Simulation summary

| Formula | Space group | Case | Method | Remark | Result | expt. |
|---|---|---|---|---|---|---|
| InBr2 | Pnna | Pb substituting for In (4-fold site), 1 in 16 | r2SCAN+SOC | - | calculated width of the largest electronic gap close to E_F 2.041 eV; calculated E_LUMO − E_HOMO 0.000 eV | - |
| Ta2Zn3O8 | #15 | Sn substitutional on Ta (Sn_Ta), 1 in 4 | HISS | - | calculated width of the largest electronic gap close to E_F 3.969 eV; calculated E_LUMO − E_HOMO 1.721 eV; net spin magnetisation per cell 1 Bohr magnetons; largest single-site spin moment (m_max) 0.780 Bohr magnetons | undoped Ta2Zn3O8 (C2/c): band gap = 4.5 eV (powder, UV-Vis diffuse reflectance) |
| HfTi2SiO8 | P2 | N substituting for O (next to 1 Si), 1 in 16 | HSE06 | - | calculated width of the largest electronic gap close to E_F 2.930 eV; calculated E_LUMO − E_HOMO 2.930 eV; net spin magnetisation per cell 1 Bohr magnetons; largest single-site spin moment (m_max) 0.668 Bohr magnetons | - |
| 4H-GeC | P63mc | - | GW (G0W0@r2SCAN) | - | calculated width of the largest electronic gap close to E_F 2.910 eV; calculated E_LUMO − E_HOMO 2.910 eV | - |
| CaAlB3O7 | Cmme | Zn substituting for Al, 1 in 4 | DD-r2SCANH | - | calculated width of the largest electronic gap close to E_F 6.087 eV; calculated E_LUMO − E_HOMO 2.531 eV; net spin magnetisation per cell 1 Bohr magnetons; largest single-site spin moment (m_max) 0.239 Bohr magnetons | - |
| Si3Ge2Sn | #6 | - | r2SCAN0+SOC | - | calculated width of the largest electronic gap close to E_F 1.330 eV; calculated E_LUMO − E_HOMO 1.330 eV | - |
| InGa3Al4Se8 | P3m1 | neutral Ga-on-Se antisite (site 5 of 8), 48-atom cell | HSE06+D3(BJ) | - | calculated width of the largest electronic gap close to E_F 0.507 eV; calculated E_LUMO − E_HOMO 0.000 eV; net spin magnetisation per cell 1 Bohr magnetons; largest single-site spin moment (m_max) 0.168 Bohr magnetons | - |
| chalcopyrite AlCuSe2 | - | S substitutional on Se (S_Se), 1 in 16 | HSE06 | - | calculated width of the largest electronic gap close to E_F 2.335 eV; calculated E_LUMO − E_HOMO 2.335 eV | undoped AlCuSe2 (chalcopyrite, I-42d): band gap = 2.7 eV (direct) |
| Sb2STe2 | P-1 | neutral Te vacancy (site 1 of 3), 30-atom cell | PBE0 | - | calculated width of the largest electronic gap close to E_F 1.091 eV; calculated E_LUMO − E_HOMO 1.091 eV | - |
| YSr2AsO6 | #148 | Ge substitutional on As (Ge_As), 1 in 4 | r2SCAN | - | calculated width of the largest electronic gap close to E_F 4.538 eV; calculated E_LUMO − E_HOMO 0.000 eV | - |
| Cd7Se3Te4 | #160 | Cl substitutional on Te (Cl_Te) (site 2 of 4), 1 in 12 | HSE06 | - | calculated width of the largest electronic gap close to E_F 0.583 eV; calculated E_LUMO − E_HOMO 0.000 eV | - |
| Ga8Te4Se3S | P1 | neutral Se vacancy (site 3 of 3), 32-atom cell | mTASK | - | calculated width of the largest electronic gap close to E_F 1.174 eV; calculated E_LUMO − E_HOMO 1.174 eV | - |
| wadsleyite (Mg2SiO4) | Imma | - | GW (G0W0@r2SCAN) | - | calculated width of the largest electronic gap close to E_F 7.870 eV; calculated E_LUMO − E_HOMO 7.870 eV | Mg2SiO4 (forsterite, Pnma): band gap = 8.7 eV (300 K, normal-incidence specular reflectance) |
| Al2Ga2NP3 | #6 | - | HSE06 | - | calculated width of the largest electronic gap close to E_F 1.472 eV; calculated E_LUMO − E_HOMO 1.472 eV | - |
| K2PbHfSe4 | P2/m | - | LC-ωPBE | - | calculated width of the largest electronic gap close to E_F 5.939 eV; calculated E_LUMO − E_HOMO 5.939 eV | - |
| In2ScRbCl6 | #146 | Zn substitutional on In (Zn_In) (site 2 of 2), 1 in 6 | HISS | doubtful | calculated width of the largest electronic gap close to E_F 1.567 eV | - |